Al2GaPSb2 [P3m1, No. 156], Ge_P (next to 3 Al and 1 Ga), 1 out of 6 by AM05 => calculated largest energy gap near the Fermi level 0.277 eV, calculated occupied-unoccupied gap 0.000 eV
Ir3In7 [Im-3m] by DFT-HSE06 => calculated largest energy gap near the Fermi level 0.316 eV, calculated occupied-unoccupied gap 0.316 eV
R-Nb2O5 [C2/m, No. 12], P_O (next to 3 Nb), 1 out of 30 by DFT-r2SCAN => calculated largest energy gap near the Fermi level 1.496 eV, calculated occupied-unoccupied gap 1.496 eV [experiment: undoped Nb2O5 (amorphous): band gap = 3.4 eV]
ordered In0.5Al0.5P0.375As0.625 [Cm, No. 8] by r²SCAN+D3(BJ) => calculated largest energy gap near the Fermi level 1.377 eV, calculated occupied-unoccupied gap 1.377 eV
weberite FeNiNa2F7 by DFT-HSE06 (remark: not the ground state) => calculated largest energy gap near the Fermi level 3.430 eV, calculated occupied-unoccupied gap 3.430 eV, largest on-site spin moment 4.274 μ_B [experiment: ordered moment = 4.93 μB (for Fe, 4.2 K, neutron powder diffraction)]
MoCs2OCl5 [I4mm, No. 107], S_O, 1 out of 4 by r²SCAN+D3(BJ)-ATM => calculated largest energy gap near the Fermi level 1.101 eV, calculated occupied-unoccupied gap 1.101 eV
cubic CaSiO3 perovskite [Pm-3m, No. 221], Rh_Si, 1 out of 8 by DFT-r2SCAN (remark: doubtful: the run may have ended in a false, metastable or unconverged electronic or spin state) => calculated largest energy gap near the Fermi level 2.483 eV, calculated occupied-unoccupied gap 0.000 eV
scandium indium aluminum nitride Sc2In3AlN6 [P2/m, No. 10], O_N (next to 2 Al, 3 In and 1 Sc), 1 out of 12 by DFT-r2SCAN => calculated largest energy gap near the Fermi level 0.934 eV, calculated occupied-unoccupied gap 0.000 eV
MgSn2O5 [Cmc21], neutral O vacancy (site 4 of 5), 32-atom cell by RS-DDH => calculated largest energy gap near the Fermi level 2.874 eV, calculated occupied-unoccupied gap 2.874 eV
cesium palladium chloride CsPdCl3 [Ibam, No. 72], Cu_Pd, 1 out of 8 by HSE06+SOC (remark: doubtful) => calculated largest energy gap near the Fermi level 2.794 eV
AlGa5N3P3 [Cm, No. 8], neutral H_i, cell size N_atoms = 36 by r²SCAN+rVV10 => calculated largest energy gap near the Fermi level 0.444 eV, calculated occupied-unoccupied gap 0.000 eV
ZnLaSbO [R-3m, No. 166], neutral V_Zn, cell size N_atoms = 32 by TASK => calculated largest energy gap near the Fermi level 1.078 eV, calculated occupied-unoccupied gap 0.000 eV
rhombohedral FeBiO3 [R3c, No. 161] by RS-DDH => calculated largest energy gap near the Fermi level 2.670 eV, calculated occupied-unoccupied gap 2.670 eV, largest on-site spin moment 3.955 μ_B [experiment: ordered moment = 4.11 μB (rhombohedrally distorted perovskite, single crystal, for Fe)]
Zn5MgSSe5 [Pm, No. 6], P_Se (site 5 of 5), 1 out of 10 by DFT-HSE06 (remark: doubtful: a missing or small moment may come from starting with too little spin, or none) => calculated largest energy gap near the Fermi level 2.354 eV, M_tot per cell 0.000 μ_B, largest on-site spin moment 0.000 μ_B
monoclinic NbAlO4 [C2/m, No. 12], Mn_Nb, 1 out of 6 by DFT-HSE06 => calculated largest energy gap near the Fermi level 2.855 eV, calculated occupied-unoccupied gap 2.855 eV, M_tot per cell 2 μ_B, largest on-site spin moment 2.635 μ_B
potassium sodium sulfide KNaS [P4/nmm, No. 129], neutral K_Na, cell size N_atoms = 24 by DFT (LDA) => calculated largest energy gap near the Fermi level 2.307 eV, calculated occupied-unoccupied gap 2.307 eV